First-principles data

[HSE06@PBE] AgLiCO3 (P2_1): calculated band gap = 3.4 eV
[PBE+D3] In2NAs (P3m1): calculated band gap = 0.0 eV
[LDA] ZnHgSe2 (P3m1), (11-20) face, 6.2 Å thick film: calculated band gap = 1.4 eV
[r2SCAN] CuSn, (10-10) surface slab, roughly 7 Å in thickness, outermost Sn sites occupied by Al: calculated band gap = 0.0 eV
[HSE06] ZnCdSiO4 (I2_12_12_1): calculated band gap = 3.9 eV
[PBE] SnZrO4 (I4_1/amd): calculated band gap = 2.5 eV
[HSE06@PBE] SiGe (R-3m): calculated band gap = 0.9 eV [measured: Si0.5Ge0.5 (alloy, amorphous): optical gap = 1.45 eV (film, hydrogenated a-Si,Ge:H, about 50 at.% Ge, glow discharge, Tauc plot)]
[HSEsol] FeSi-type RuSi (P213), (001) surface, 9.4 Å film: calculated band gap = 0.0 eV [measured: bulk RuSi (P213): band gap = 0.31 eV (activated resistivity)]
[HSE06] MgCdTe2 (R3m), (11-20) surface, 4.6 Å film: calculated band gap = 3.2 eV
[PBE] HfTeSe, atomically thin sheet: calculated band gap = 0.0 eV
[r2SCAN+D3(BJ)-ATM] HfRb2I3Cl3 (Fmm2): calculated band gap = 2.7 eV
[HSE06] SnRb2I6 (Fm-3m): calculated band gap = 0.6 eV
[PBE] L12 Ni3Mn (Pm-3m), (111) face, 8.1 Å thick film: calculated band gap = 0.0 eV [measured: bulk Ni3Mn (ordered fcc, Pm-3m): band gap = 0 eV (metallic, no gap)]
[PBE0] TiF4 (I4/mmm): calculated band gap = 5.7 eV
[HSE06] α-SrSi2, (001) face, 6.6 Å thick film: calculated band gap = 0.0 eV [measured: bulk SrSi2 (P4132): band gap = 0.04 eV (infrared optical conductivity)]
[PBEsol] Al2NiPt (I4/mmm), (100) face, 10.4 Å thick film: calculated band gap = 0.0 eV
[PBE] BiSbTe3 (R3m), atomically thin sheet, 1 monolayer: calculated band gap = 0.8 eV
[optB88-vdW] SnGeSeTe (R3m), (010) surface, 8.4 Å film: calculated band gap = 0.6 eV
[HSE06@PBE] SnGeO4 (I-4m2): calculated band gap = 3.1 eV
[rev-vdW-DF2] löllingite (FeAs2): calculated band gap = 0.3 eV [measured: band gap = 0.2 eV (marcasite, single crystal, electrical resistivity)]
[LAK] Ga2PSb (Cm) (remark: doubtful: so small a gap may close between the k-points): calculated band gap = 0.0 eV
[HSE06@PBE] wurtzite CdSe, (11-20) face, 4.3 Å thick film: calculated band gap = 2.9 eV [measured: bulk CdSe (α, P63mc): band gap = 1.74 eV (298 K)]
[r2SCAN] TiNb2HfC4 (C2/m): calculated band gap = 0.0 eV
[HSE06] TiSiO4 (P2): calculated band gap = 5.7 eV